According to DFT (PBEsol), ZnSbBiS (space group P4/nmm) (P = 3 GPa) has a mean atomic volume of 22.0 Å³ per atom. At the DFT (PBE) level, CuNi (space group Pm$\bar{3}$m) (P = 12 GPa) shows a mean atomic volume of 10.7 Å³ per atom. According to SevenNet-0 (machine-learned potential), ordered Sc$_{0.5}$In$_{0.5}$N (space group C2/m) has a mean atomic volume of 12.3 Å³ per atom. According to GFN1-xTB (tight binding), ordered Sn$_{0.125}$Si$_{0.875}$C (space group Pm) has a mean atomic volume of 11.5 Å³ per atom. According to PET-MAD-S 1.6 (machine-learned potential), LiAg2Sb (space group Fm-3m) has a mean atomic volume of 18.9 Å³ per atom. At the SevenNet-0 (machine-learned potential) level, Ge2ZrSiO6 (space group P4/mmm) shows a mean atomic volume of 12.2 Å³ per atom. At the SevenNet-l3i5 (machine-learned potential) level, tantalum pentoxide (Ta$_{2}$O$_{5}$) (space group Cmmm) (+1.6% uniaxial strain parallel to [010]) shows a mean atomic volume of 14.2 Å³ per atom. In experiments on unstrained Ta2O5 (Pmmm), the volume is 12.73 Å³/atom (diffraction). According to DFT (PBEsol), ordered Sn$_{0.2}$Si$_{0.8}$C (space group Imm2) (+0.5% (001) biaxial strain) has a mean atomic volume of 11.4 Å³ per atom. According to PET-OMat-S (machine-learned potential), rutile VO2 (space group P42/mnm) (remark: doubtful: it relaxed to a cell whose proportions differ from the given one's by over 8%) has a mean atomic volume of 10.3 Å³ per atom. In the lab, it shows a volume of 9.77 Å³/atom (diffraction). According to DFT (r2SCAN), TaSi3C4 (space group P3m1) (+3% uniaxial strain along [11-20]) has a mean atomic volume of 11.5 Å³ per atom. According to DFT (r2SCAN), AuCa$_{2}$N (space group Fm$\bar{3}$m) (P = 2.5 GPa) has a mean atomic volume of 18.3 Å³ per atom. Experimentally, AuCa2N (Cmcm) at ambient pressure has a volume of 19.89 Å³/atom (diffraction). At the DFT (LDA) level, SnCuO$_{2}$ (space group P4mm) shows a mean atomic volume of 14.4 Å³ per atom. According to DFT (LDA), chromium disulfide (CrS$_{2}$) (space group Fd$\bar{3}$m) (Fd-3m input geometry) has a mean atomic volume of 16.2 Å³ per atom. According to PET-OMAD-S (machine-learned potential), ordered Si$_{0.5}$Sn$_{0.5}$ (space group Pmma) has a mean atomic volume of 26.6 Å³ per atom. According to rev-vdW-DF2, platinum disulfide (PtS$_{2}$) (space group P$\bar{3}$m1) has a mean atomic volume of 18.4 Å³ per atom. As measured, it has a volume of 18.26 Å³/atom (diffraction). According to DFT (r2SCAN), hcp Fe (space group P63/mmc) has a mean atomic volume of 9.9 Å³ per atom. Experiment gives Fe (Im-3m) a volume of 11.77 Å³/atom (300 K, diffraction). At the DFT (PBEsol) level, CrCuBaYO$_{5}$ (space group P4mm) shows a mean atomic volume of 12.4 Å³ per atom. At the rigid-ion Morse (force field) level, theta-alumina (+4.5% uniaxial strain parallel to [010]) shows a mean atomic volume of 9.1 Å³ per atom. Experimentally, unstrained Al2O3 (C2/m) has a volume of 9.37 Å³/atom (diffraction). According to rigid-ion Morse (force field), rutile (titanium dioxide) (-1% uniaxial strain parallel to [100]) has a mean atomic volume of 10.4 Å³ per atom. In the lab, unstrained TiO2 (P42/mnm) shows a volume of 10.40 Å³/atom (diffraction). According to DFT (PBEsol), ordered W$_{0.5}$Mo$_{0.5}$O$_{3}$ (space group P2$_{1}$) has a mean atomic volume of 13.9 Å³ per atom. According to DFT (r2SCAN), vacancy-ordered double perovskite WRb$_{2}$Cl$_{6}$ has a mean atomic volume of 27.6 Å³ per atom. Measurements on it find a volume of 27.42 Å³/atom (293 K, diffraction). At the DFT (LDA) level, GaIn$_{2}$NAs$_{2}$ (space group Imm2) (+1.6% (010) biaxial strain) shows a mean atomic volume of 21.4 Å³ per atom. According to MACE-MPA-0 (machine-learned potential), Ge2Si5 (space group Cm) has a mean atomic volume of 21.2 Å³ per atom. At the DFT (PBE) level, MgCdZnTe3 (space group P3m1) shows a mean atomic volume of 33.4 Å³ per atom.